1. tungsten(IV) telluride, nanosheet, uniaxially strained in-plane by -0.8%, normal to a shortest lattice vector: HSE06@PBE (remark: doubtful: the step to a band edge, which was taken from another method's bands, may not hold here) calculated direct gap E_g,dir 1.838 eV
2. Pb4MgSe3Te2 (space group Cm, monoclinic): HSE06@PBE calculated direct gap E_g,dir 1.336 eV
3. alpha-Ga4GeO8, pressure: 6 GPa: HSE06@PBE calculated direct gap E_g,dir 4.101 eV
4. ZrSi3O8 (space group C2/m, monoclinic): HSE06@PBE calculated direct gap E_g,dir 5.118 eV
5. Si6Ge5C (space group Cm), +5.4% shear strain between [001] and [010]: GFN1-xTB (tight binding) (remark: doubtful: the gap is so narrow that the bands may be crossed or inverted) calculated direct gap E_g,dir 0.133 eV
6. Cd2Mg2S3Se (space group P3m1): PBE0 calculated direct gap E_g,dir 3.617 eV
7. GaAl5N6 (space group P31m, trigonal), [0001] axis strained by -4.5%, remaining dimensions unchanged: MS2 calculated direct gap E_g,dir 4.203 eV
8. WO3 (space group P4/nmm): DFT (LDA) calculated direct gap E_g,dir 0.533 eV; vs experimental value: WO3 (P21/c): smallest direct gap = 3.5 eV (direct optical gap, photoelectrochemical)
9. zirconium titanate (space group P21212, orthorhombic): MS2 calculated direct gap E_g,dir 3.118 eV; vs experimental value: ZrTiO4 (alloy, Pbcn): band gap = 3.65 eV (diffuse reflectance at room temperature)
10. TiZrS4 (space group P-3m1, trigonal): PBE+D3(BJ) (remark: doubtful: the gap is so narrow that the bands may be crossed or inverted) calculated direct gap E_g,dir 0.294 eV
11. 2H-WSSe, +1% (0001) biaxial strain: r2SCAN+D3(BJ) calculated direct gap E_g,dir 1.639 eV; vs experimental value: WSSe (alloy, P63/mmc): optical gap = 1.77 eV (1 layer, micro-photoluminescence peak)
12. Li3PS4 (space group I-42m): HSE06@PBE calculated direct gap E_g,dir 3.905 eV
13. SiGe (space group Cm, monoclinic): HSE06@PBE calculated direct gap E_g,dir 1.365 eV
14. tetragonal barium titanium oxide, +0.5% [100] uniaxial strain: DFT (r2SCAN) calculated direct gap E_g,dir 2.622 eV; vs experimental value: unstrained BaTiO3 (P4mm): smallest direct gap = 3.05 eV (298 K, optical absorption)
15. ZrHfPb2O6 (space group P4/mmm, tetragonal): revPBE calculated direct gap E_g,dir 2.553 eV
16. Al2InP3 (space group Pmm2, orthorhombic), -1.2% (010) biaxial strain: HSE06@PBE calculated direct gap E_g,dir 2.129 eV
17. AlGa2InO6 (space group R3, rhombohedral): DFT-PBE calculated direct gap E_g,dir 2.596 eV
18. Zn4Ga2O7 (space group P63/mmc): PBE0@PBE calculated direct gap E_g,dir 3.576 eV
19. In6GaAlN8 (space group Pm), at 12 GPa: HSE06@PBE calculated direct gap E_g,dir 1.200 eV
20. R8 elemental silicon, +2% biaxial strain parallel to (0001), zero out-of-plane strain: HSE03 calculated direct gap E_g,dir 1.360 eV; vs experimental value: unstrained Si (phase not stated): smallest direct gap = 3.4 eV (4.2 K, at Γ point)
21. Pb4SSeTe2 (space group Pm, monoclinic): rVV10 calculated direct gap E_g,dir 0.576 eV
22. InSbSeTe2, nanosheet: HSEsol calculated direct gap E_g,dir 1.205 eV
23. LiHNb2O6 (space group R3, rhombohedral): HSE06@PBE calculated direct gap E_g,dir 5.127 eV
24. Pb3SeTe2 (space group P-3m1, trigonal): DFT (r2SCAN) calculated direct gap E_g,dir 0.866 eV